AgCuHgPbTe$_{4}$ [I$\bar{4}$, No. 82], lattice parameters set to AgCuHgGeTe$_{4}$ values / GGA-PBEsol / minimum optical phonon frequency ω$_{min}$ at the Γ point (imaginary modes negative) 11.13 cm-1
SrAl$_{2}$S$_{4}$ [I422, No. 97], +0.8% (110) biaxial strain / r2SCAN+D3(BJ) / static ε$_{r}$ 8.6
CaLaNi$_{2}$Si$_{4}$ [Amm2, No. 38], at p = 2 GPa / r²SCAN (remark: without LO-TO splitting) / top zone-centre optical mode 401 cm-1
Ba$_{2}$Zn$_{2}$Sb$_{2}$O [P6$_{3}$/mmc, No. 194] / GGA-PBEsol / effective mass of electrons 0.25 m0
AsSeCl [C2/m], at 3 GPa / rVV10 / distance from selenium to the furthest atom in its first coordination sphere 2.587 Å / volume change -7.778 %
LiMgGaO$_{3}$ [Imm2, No. 44] / GGA-PBEsol / largest normal-mode wavenumber at the simulation cell's Brillouin-zone center 583.6 cm-1
ScAl$_{2}$CNO [R$\bar{3}$m, No. 166], +3% [11$\bar{2}$0] uniaxial strain / SevenNet-l3i5+D3(BJ) (machine-learned potential) (remark: without LO-TO splitting) / top zone-centre optical mode 733 cm-1
HgMg3S3Se [R3m] / GGA-PBEsol / mean atomic volume 24.1 Å³/atom
NaGaI4 [I-4] / r²SCAN / ρ 3.548 g/cc / ⟨d$_{NN}$⟩ 2.661 Å / unit-cell edge length a 7.246 Å / unit cell dimension c 10.70 Å / ⟨d⟩ from the Na site to its 4 NNs 3.115 Å
Cd8SeTe7 [P-4m2] / r2SCAN+D3(BJ)-ATM / mean atomic volume 33.9 Å³/atom
BaMg$_{2}$CdGa [I4mm, No. 107] / PET-MAD-S 1.6 (machine-learned potential) / heat of formation -0.32 eV atom⁻¹
Li$_{2}$O [Fm$\bar{3}$m, No. 225], +1.5% [001] uniaxial strain / r²SCAN / mean atomic volume 8.1 Å³/atom; vs observed: unstrained Li2O (Fm-3m): volume 8.26 Å³/atom (diffraction)
Zr$_{2}$AgAl$_{2}$ [P4/mbm, No. 127] / PET-OMat-S (machine-learned potential) / arithmetic mean of the Voigt and Reuss shear moduli 69.15 GPa / Hill-averaged Young's modulus 168.7 GPa / c$_{11}$ 174.5 GPa / c$_{12}$ 59.19 GPa / c$_{13}$ 71.36 GPa / c$_{33}$ 150.0 GPa
gamma-P$_{3}$N$_{5}$, at p = 8 GPa / r²SCAN / calculated E$_{gap}$ 3.35 eV; vs observed: P3N5 (amorphous): optical gap 5.1 eV (film, approximate value)
SbSO$_{3}$F [P2$_{1}$/m, No. 11] / SevenNet-l3i5 (machine-learned potential) / mean atomic volume 17.2 Å³/atom
BaTa$_{2}$S$_{6}$ [P$\bar{3}$1m, No. 162] / GGA-PBEsol / bulk modulus B$_{0}$ 39 GPa